DFT results

Task: estimate the r²SCAN result for Cs2PoO3 (P21/c, #14).
Answer: magnetic moment per atom 0.00 μ_B/atom

Q: What does r²SCAN give for FePtP6 (C2/m, #12)?
A: The volumetric mass density is 5.87 g/cm^3, the ΔE vs. competing phases is 6 meV per atom and the atomization energy per atom is 4.34 eV per atom.

Q: What does r2SCAN+rVV10 give for ThSeS (Pnma, #62)?
A: The heat of formation is -2.25 eV per atom.

Q: What does r²SCAN give for SiO2 (R-3, #148)?
A: The magnetic moment per atom is 0.00 μ_B/atom.

Q: What does vdW-DF-cx give for KBi (Pmma)?
A: The average volume per atom is 34.0 Å³/atom.

Task: estimate the r²SCAN result for orthorhombic Bi2SiO5 (Cmc21, #36) (remark: without LO-TO splitting).
Answer: highest optical phonon frequency at Γ 1031 cm⁻¹

Measurements on RhSb3 (Im-3) find a density of 7.96 g/cm³ (X-ray).
Task: estimate the r²SCAN result for skutterudite RhSb3.
Answer: volumetric mass density 7.70 g/cm^3, ΔE vs. competing phases -65 meV per atom, atomization energy per atom 3.71 eV per atom and total DOS at the Fermi energy 0.00 per eV per atom

Q: What does GGA-PBEsol give for Ru2VSi (Fm-3m, #225)?
A: The average volume per atom is 12.7 Å³/atom.

Q: What does r2SCAN+rVV10 give for K2Ge3O7 (P42/mnm, #136)?
A: The magnetic moment per atom is 0.00 μ_B/atom.

In experiments on K2O (phase not stated), the density is 2.32 g/cm³ (293 K, cubic).
Q: What does HSE06+D3 give for K2O (Pnma, #62)?
A: The calculated lowest direct bandgap is 4.10 eV and the volumetric mass density is 2.83 g/cm^3.

Task: estimate the r2SCAN+rVV10 result for AlWO4 (C2/m, #12).
Answer: calculated Kane parameter E_p for the transition across the lowest direct bandgap 0.00 eV

Task: estimate the GGA-PBEsol result for Na2Sm3Hg2Tl2 (I4/mmm, #139).
Answer: PBEsol orientation-averaged coefficient of linear thermal expansion α at 300 K in the full quasiharmonic approximation 27.8 ppm/K, fraction of the positive thermal expansion canceled by negative-Grüneisen modes at 300 K (PBEsol) 4 % and adiabatic temperature rise per unit pressure at 300 K (PBEsol) 13.1 K/GPa

Experiment gives NaSbS2 (alloy, Fm-3m) a smallest direct gap of 2.0 eV (film, optical absorption). Experiment gives NaSbS2 (β, NaCl type, high-temperature modification, Fm-3m) a density of 3.54 g/cm³ (directly measured, not X-ray density).
Q: What does HSE give for NaSbS2 (P4122, #91)?
A: The calculated lowest direct bandgap is 1.54 eV, the volumetric mass density is 3.55 g/cm^3 and the ΔE vs. competing phases is 7 meV per atom.

Task: estimate the GGA-PBEsol result for LiMgGe (F-43m, #216).
Answer: magnetic moment per atom 0.00 μ_B/atom

Task: estimate the PBEsol, Reuss's bound at 300 K result for Ga4AlGeSb4 (I-4, #82).
Answer: Reuss lower bound on the bulk modulus at T = 300 K from GGA-PBEsol 51.5 GPa

Task: estimate the r²SCAN result for LiPtCd2 (Fm-3m, #225).
Answer: spectral width of the hyperbolic region 0.00 eV, metric chroma (C*) 19, lightness L* 89, a* 1, CIELAB b* 19 and minimum plasma frequency over polarization directions 7.73 eV

In experiments on Bi2MoO6 (gamma, Pca21), the highest zone-centre phonon is 853 cm⁻¹ (powder, Raman).
Q: What does r2SCAN+rVV10 give for Bi2MoO6 (Aea2, #41) (remark: without LO-TO splitting)?
A: The highest optical phonon frequency at Γ is 962 cm⁻¹.

Q: What does HSE give for In2ZrBr6 (Fm-3m, #225)?
A: The calculated electronic band gap is 3.46 eV.

Task: estimate the r2SCAN+rVV10 result for SbPSO7 (P1, #1).
Answer: average volume per atom 13.8 Å³/atom

Task: estimate the an optimally tuned hybrid (PBE-based, with a spin-orbit correction) result for K2TlAs5S9 (P1, #1).
Answer: calculated smallest vertical gap minus fundamental gap at the optimally tuned hybrid level 0.03 eV

Q: What does r²SCAN give for Mn2SeS (P4/nmm, #129)?
A: The conduction-band effective mass is 1.51 m_0.

Q: What does r2SCAN+rVV10 give for Hf3Nb2Ge3C (P63/mcm, #193)?
A: The magnetic moment per atom is 0.00 μ_B/atom.

Task: estimate the r2SCAN, averaged at 300 K result for Tl2BaMo2O8 (R-3m, #166).
Answer: mean hole effective mass m_h* 1.27 m_0

Task: estimate the GGA-PBEsol result for Zr3Si2 (P4/mbm, #127).
Answer: average volume per atom 18.2 Å³/atom

Q: What does r2SCAN+rVV10 give for Li2TiCl6 (C2/m, #12)?
A: The magnetic moment per atom is 0.00 μ_B/atom.

Task: estimate the r²SCAN result for PbMgS2 (R-3m).
Answer: minimum optical vibrational frequency 76 cm⁻¹, frequency of the softest polar mode 76 cm⁻¹ and width of the negative-permittivity region between 30 and 330 cm⁻¹ 91 cm⁻¹

Task: estimate the r2SCAN, from the optical spectrum result for YCd3 (Pm-3m, #221).
Answer: intraband plasma energy ħω_p 6.14 eV

Task: estimate the r2SCAN+rVV10 result for Lu4GeC2Sb (P-6m2, #187).
Answer: magnetic moment per atom 0.00 μ_B/atom

Q: What does r2SCAN+D4 give for ScSCl (Pmmn, #59)?
A: The static dielectric constant ε_0 is 12.2.

Task: estimate the r²SCAN result for MgZn3O4 (Pm-3m, #221).
Answer: heat of formation -1.90 eV per atom

As measured, MgGeN2 (Pna21) has a density of 4.41 g/cm³ (X-ray density, X-ray powder diffraction).
Task: estimate the r2SCAN+rVV10 result for orthorhombic MgGeN2.
Answer: volumetric mass density 4.44 g/cm^3, ΔE vs. competing phases -258 meV per atom and atomization energy per atom 4.66 eV per atom

Task: estimate the r2SCAN+rVV10 result for Cs2Ag3BH4 (R3m, #160).
Answer: volumetric mass density 4.63 g/cm^3, ΔE vs. competing phases 44 meV per atom, atomization energy per atom 2.91 eV per atom and total DOS at the Fermi energy 0.16 per eV per atom